Calculated properties

PET-MAD-S 1.6+D3(BJ) (machine-learned potential) gives CuNa2CsTe2 in P4mm a formation energy of -0.58 eV/atom. GGA-PBEsol predicts that In4SeS3 in Pm has a formation energy of -0.52 eV/atom. TPSS gives Cu2NiSn in Pmmn (remark: doubtful: it includes the strain energy of another functional's geometry) a formation energy of -0.10 eV/atom. In experiments on Cu2NiSn (alloy, Fm-3m), the formation enthalpy is -56.39 kJ/mol (298 K, tin solution drop calorimetry). GGA-PBE predicts that Zr2CaBaO6 in Imm2 has a formation energy of -3.27 eV/atom. r2SCAN meta-GGA gives AlZrB4 in Pmmm (remark: doubtful: it includes the strain energy of another functional's geometry) a formation energy of -0.47 eV/atom. r2SCAN meta-GGA predicts that Ge5As3 in Pm-3m (remark: doubtful: it includes the strain energy of another functional's geometry) has a formation energy of 0.22 eV/atom. GGA-PBEsol gives NiSi in F-43m (remark: doubtful: it includes the strain energy of another functional's geometry) a formation energy of 0.28 eV/atom. In the lab, NiSi (Pnma) shows a formation enthalpy of -89.6 kJ/mol (298 K). rev-vdW-DF2 predicts that Al3InB2N6 in P3m1 has a formation energy of -0.83 eV/atom. DFT-LDA predicts that SnAgCoMn in F-43m has a formation energy of 0.27 eV/atom. PET-OMat-S (machine-learned potential) predicts that AlB3N2P2 in P-6m2 (remark: doubtful: it includes the strain energy of another functional's geometry) has a formation energy of -0.09 eV/atom. MACE-MPA-0 (machine-learned potential) predicts that CdSiS2 in P-6m2 (remark: doubtful: it includes the strain energy of another functional's geometry) has a formation energy of -0.12 eV/atom. PET-OMat-S+D3(BJ) (machine-learned potential) predicts that arsenic monoselenide in P-3m1 has a formation energy of -0.09 eV/atom. Measurements on As4Se4 (monoclinic, P21/c) find a formation enthalpy of -154 kJ/mol (298.15 K). r2SCAN meta-GGA predicts that MoHfK2O6 in P4/mmm has a formation energy of -2.66 eV/atom. PW91 gives Sn3HfS8 in R-3m a formation energy of -0.70 eV/atom. GGA-PBE gives La2GaAlO6 in P4/mmm a formation energy of -2.96 eV/atom. MACE-MPA-0 (machine-learned potential) predicts that ScAg2 in I4/mmm has a formation energy of -0.31 eV/atom.